hybrid DFT (HSE06) run on LaCuIn2Si in Imm2 (remark: without LO-TO splitting) finished: top zone-centre optical mode = 321 cm^-1
BLYP+D3(BJ) run on cubic zinc sulphide (remark: without LO-TO splitting) finished: top zone-centre optical mode = 279 cm^-1; vs lab value: highest zone-centre phonon = 277 cm⁻¹ (Raman scattering at room temperature)
PET-OMAD-S (machine-learned potential) run on In₂Ga₃As₂Sb₃ in R3m, -0.5% biaxial strain in the (10-10) plane (remark: without LO-TO splitting) finished: top zone-centre optical mode = 244 cm^-1
Stillinger-Weber (force field) run on CdZn₂STe₂ in I-4m2 (remark: without LO-TO splitting) finished: top zone-centre optical mode = 405 cm^-1
DFT (r2SCAN) run on strontium gallium thallium sulfide SrGaTlS₄ in P4/nbm (remark: without LO-TO splitting) finished: top zone-centre optical mode = 355 cm^-1
PET-OMat-S (machine-learned potential) run on In₂Ga₂N₃Sb in R3m, at 4 GPa (remark: without LO-TO splitting) finished: top zone-centre optical mode = 598 cm^-1
DFT (r2SCAN) run on Ti4TaCo3 in P4/mmm (remark: without LO-TO splitting) finished: top zone-centre optical mode = 321 cm^-1
DFT (r2SCAN) run on CsSrCO₃F in P-6m2 (remark: without LO-TO splitting) finished: top zone-centre optical mode = 1446 cm^-1